Calculated properties

rubidium copper selenide (Rb<sub>5</sub>CuSe<sub>3</sub>) (P-62m, No. 189), (11-20) in-plane biaxial strain of +1% by DFT-PBE (remark: without LO-TO splitting) => top zone-centre optical mode 168 1/cm
W-Cu compound WCu<sub>5</sub> (R-3c, No. 167) by DFT (LDA) => ΔH<sub>f</sub> 0.3 eV/atom
bcc Nb by DFT-PBE => B<sub>0</sub> 170 GPa [experiment: bulk modulus 170.3 GPa (bcc, polycrystal, 298 K)]
Cd<sub>6</sub>SeTe<sub>5</sub> (Cm, No. 8) by DFT-PBEsol => calculated bandgap energy 0.5 eV
CaF2-type CoSi<sub>2</sub>, (110) in-plane biaxial strain of -0.8% by DFT-PBE => calculated bandgap energy 0.0 eV
SrPtSb (P-6m2), +1.5% biaxial strain in the (0001) plane by WC => calculated bandgap energy 0.0 eV
rock-salt KI by PBE+D3(BJ) => average volume per atom 43 A^3/atom [experiment: volume 43.78 Å³/atom (diffraction)]
Ti3MoCN3 (Amm2) by GFN1-xTB (tight binding) => min. optical phonon freq. at Γ (imag. as negative) -114.0 1/cm
In2GaAlN4 (P3m1) by SevenNet-l3i5 (machine-learned potential) => B<sub>0</sub> 145 GPa
Cu<sub>2</sub>BiSbS<sub>4</sub> (P2<sub>1</sub>/m, No. 11) by DFT-PBE => m<sub>h</sub>* (harmonic average over directions) 1.292 m_e
ZnSiN2 (P21/c), -1.5% biaxial strain in the (001) plane by DFT-PBE (remark: doubtful) => m<sub>h</sub>* (harmonic average over directions) 1.807 m_e
hafnium titanium oxide (HfTiO<sub>4</sub>) (P4/nbm, No. 125), (001) in-plane biaxial strain of -0.8% by SevenNet-0 (machine-learned potential) => average volume per atom 10 A^3/atom
Ag9InSnBi (Amm2), +1.5% uniaxial strain along [100], other dimensions held by MACE-MPA-0 (machine-learned potential) => strain energy E<sub>s</sub> 1.064 meV/atom, σ (uniaxial, tension positive) 1.122 GPa
hafnium zirconium oxide (HfZr<sub>3</sub>O<sub>8</sub>) (P-42m, No. 111) by rSCAN (remark: doubtful: it includes the strain energy of another functional's geometry) => total energy with respect to the Amm2-ordered phase -0.077 meV/atom
AlB3N3Sb (Pmm2) by PBE+D3(BJ) => average volume per atom 18 A^3/atom
Sn5Se2Te3 (R-3m), +1.2% uniaxial strain along [0001] by DFT (LDA) => average volume per atom 29 A^3/atom
rock-salt AgBr (Fm-3m, No. 225) by revPBE+D3(BJ) => average volume per atom 23 A^3/atom [experiment: volume 24.07 Å³/atom (diffraction)]
Si-XII by GFN1-xTB (tight binding) (remark: doubtful: the gap is so narrow that the bands may be crossed or inverted) => calculated direct band gap 0.593 eV [experiment: Si (Fd-3m): smallest direct gap 3.48 eV]
tin germanide (SnGe) (P6<sub>3</sub>/mmc, No. 194) by LAK (remark: doubtful: it includes the strain energy of another functional's geometry) => E − E(F222) -8.190 meV/atom
Sn<sub>4</sub>GeSi<sub>7</sub> (Cm, No. 8), +2% strain applied along the [010] axis by DFT-r2SCAN => D(E) averaged from about 0.4 eV below to about 0.4 eV above E<sub>F</sub> 0.084 states/eV per atom, strain energy E<sub>s</sub> 3.030 meV/atom, σ (uniaxial, tension positive) 2.057 GPa
lutetium titanium silicide (LuTiSi) (P4/nmm, No. 129) by DFT-r2SCAN => min. optical phonon freq. at Γ (imag. as negative) 95.39 1/cm
Sr<sub>3</sub>SiSe (P3m1, No. 156), at 4 GPa by PBE+D3(BJ) => conduction-band effective mass 0.26 m_e
Pb2ZrSnO6 (P4mm), -3.6% uniaxial strain along [001] by DFT-PBEsol => conduction-band effective mass 0.32 m_e
magnesium cobalt nickel carbide (MgCoNi<sub>2</sub>C) (P4/mmm, No. 123), +4.5% [100]/[001] shear strain by DFT-PBE => DOS(E<sub>F</sub>) 0.721 states/eV per atom
calcium manganese antimonide (CaMnSb<sub>2</sub>) (I4/mmm, No. 139), at 8 GPa by PBEsol0 => magnetic moment 0.0 μ_B/atom
chromium ruthenium phosphide (Cr<sub>3</sub>Ru<sub>3</sub>P<sub>2</sub>) (Pm, No. 6), (010) in-plane biaxial strain of +2% by DFT-PBEsol => cell parameter a 4.937 angstrom, lattice parameter b 2.756 angstrom, lattice parameter c 7.433 angstrom, density 8.556 g/cm3, mean nearest-neighbour (NN) spacing 2.359 angstrom, minimum first-shell distance around Cr 2.298 angstrom
Ga4SnO8 (C2/m) by GFN1-xTB (tight binding) => average volume per atom 12 A^3/atom
Hf<sub>4</sub>CN<sub>3</sub> (Pm-3m, No. 221), at 7.5 GPa by LDA (VWN) => D(E) averaged from about 0.2 eV below to about 0.2 eV above E<sub>F</sub> 0.256 states/eV per atom
Mn-Fe-Co-Ni compound MnFe<sub>2</sub>CoNi<sub>8</sub> (P4mm, No. 99) by vdW-DF-cx => calculated bandgap energy 0.0 eV
scandium gallium aluminum oxide (ScGa<sub>2</sub>AlO<sub>6</sub>) (R3, No. 146) by DFT-PBE => θ<sub>D</sub> from the mean sound velocity 648.0 K
Cd<sub>2</sub>STe (P3m1, No. 156), +1% strain along [11-20], no Poisson relaxation by Stillinger-Weber (force field) => strain energy E<sub>s</sub> 0.726 meV/atom, σ (uniaxial, tension positive) 0.805 GPa
Ga<sub>3</sub>PAs<sub>2</sub> (Imm2, No. 44), -2.25% strain applied along the [001] axis by PW91 => strain energy E<sub>s</sub> 2.854 meV/atom, σ (uniaxial, tension positive) -1.723 GPa